- ScAl3O6 (R3), -0.5% biaxial strain in the (0001) plane: DFT-LDA volume 9 Å^3/atom
- W₂MoCrN₄ (P3̄m1, No. 164), uniaxial strain ε = -0.75% along [112̄0]: MACE-MPA-0 (machine-learned potential) volume 10 Å^3/atom
- ZrSnS2Se2 (Pm), +2.4% biaxial strain in the (100) plane: PBE+D3(BJ) volume 24 Å^3/atom
- PtRu₅ (Pmmm, No. 47): PET-OMat-S (machine-learned potential) volume 14 Å^3/atom
- Li₂AuSb (F4̄3m, No. 216), uniaxial strain ε = +2.4% along [111]: r2SCAN meta-GGA volume 18 Å^3/atom [experiment: unstrained Li2AuSb (F-43m): volume = 16.71 Å³/atom (diffraction)]
- chalcopyrite copper indium diselenide: MACE-MPA-0 (machine-learned potential) volume 25 Å^3/atom [experiment: volume = 24.29 Å³/atom (diffraction)]
- InGaSb₂ (P3m1, No. 156), external pressure of 2 GPa: r2SCAN+D4 volume 30 Å^3/atom
- Ba₂AuInCl₈ (P4mm, No. 99), external pressure of 2 GPa: PBE+D3(BJ) volume 26 Å^3/atom
- Hf₅Zr₂C₇ (I4/mmm, No. 139): DFT (PBEsol) volume 12 Å^3/atom
- lead tetrafluoride (I4/mmm, No. 139), external pressure of 2 GPa: vdW-DF-cx volume 14 Å^3/atom [experiment: PbF4 (I4/mmm) at ambient pressure: volume = 14.48 Å³/atom (diffraction)]
- MgScAlO₄ (R3m, No. 160), uniaxial strain ε = +0.8% along [112̄0]: rigid-ion Morse (force field) volume 11 Å^3/atom
- Nb₄ZrC₂N₃ (P6̄m2, No. 187): DFT (PBEsol) volume 11 Å^3/atom
- GeSi3O8 (C2), +1% biaxial strain in the (001) plane: rigid-ion Morse (force field) volume 15 Å^3/atom
- A15 Nb₃Ga: DFT (PBEsol) volume 17 Å^3/atom [experiment: volume = 17.21 Å³/atom (diffraction)]
- Zn₄S₃Se (Pm, No. 6): PET-MAD-S 1.6 (machine-learned potential) volume 20 Å^3/atom
- Sn₂Si₃C₅ (R3m, No. 160), +1% biaxial strain parallel to (101̄0): DFT (PBEsol) volume 13 Å^3/atom
- BaHfZn2 (P4/mmm), +1% uniaxial strain along [110]: DFT (PBEsol) volume 23 Å^3/atom
- Nb2TaPdSi4 (Pm): PET-OMat-S (machine-learned potential) volume 16 Å^3/atom
- HfSi₃O₈ (C2, No. 5): DFT (PBE) volume 18 Å^3/atom
- KCuH₃ (I4/mcm, No. 140), uniaxial strain ε = +2.4% along [110]: WC (remark: doubtful: it relaxed to a cell whose proportions differ from the given one's by over 8%) volume 11 Å^3/atom
- CdGa2SiO6 (P-6m2): SevenNet-l3i5 (machine-learned potential) volume 12 Å^3/atom
- Ir3Ge7-type molybdenum antimonide: DFT-LDA volume 21 Å^3/atom
- Mg₃Al₂N₄ (C2/c, No. 15): r2SCAN meta-GGA volume 11 Å^3/atom
- millerite (NiS) (R3m), -1% biaxial strain in the (0001) plane: DFT (PBEsol) volume 13 Å^3/atom [experiment: unstrained NiS (R3m): volume = 13.96 Å³/atom (diffraction)]
- gallium nitride: MACE-MPA-0 (machine-learned potential) volume 12 Å^3/atom [experiment: volume = 11.52 Å³/atom (diffraction)]
- SnGe₇Si₂ (R3m, No. 160), +2.25% biaxial strain parallel to (0001): PET-OMat-S (machine-learned potential) volume 25 Å^3/atom
- Ga₅AlN₅P (Cm, No. 8), uniaxial strain ε = -0.5% along [010]: r2SCAN+rVV10 volume 12 Å^3/atom
- MoNb₂N₃ (P3̄m1, No. 164): PET-OMAD-S (machine-learned potential) volume 10 Å^3/atom
- Hf₃ZrO₈ (P2/m, No. 10): MACE-MPA-0 (machine-learned potential) volume 13 Å^3/atom
- WMoRuCo (Pmmm, No. 47): DFT (PBEsol) volume 14 Å^3/atom
- NaKNbSe₂ (P3m1, No. 156): DFT (PBE) volume 27 Å^3/atom
- FeCoPtNi (Pmmm): EAM (force field) volume 12 Å^3/atom